Computed values

DFT-PBEsol gives MnS (No. 194) (at 10 GPa) (remark: doubtful) a volume of 12.0 Å³ per atom. In the lab, MnS (F-43m) at ambient pressure shows a volume of 21.95 Å³/atom (diffraction).
DFT (LDA) predicts that ordered CdS$_{0.5}$Se$_{0.5}$ (No. 115) (+1.5% biaxial strain in the (110) plane) has a volume of 26.1 Å³ per atom.